Calculated properties

Ba3HfMn2O9 (space group P-3m1), +1.5% shear strain between [0001] and [11-20] by mBJ -> theoretical smallest valence-to-conduction band gap at the same k-point 2.228 eV
tantalum pentoxide (Ta2O5) (space group I4/mmm) by HSE06@PBE -> theoretical smallest valence-to-conduction band gap at the same k-point 3.460 eV; vs experiment: Ta2O5 (Amm2): band gap = 4.0 eV (powder, diffuse reflectance)
Al7PAs2Sb4 (space group R3m), at 2 GPa by r2SCAN0 -> theoretical smallest valence-to-conduction band gap at the same k-point 2.045 eV
MgHgGe2P4 (space group I-4), +1.2% uniaxial strain along [001] by TM -> theoretical smallest valence-to-conduction band gap at the same k-point 1.292 eV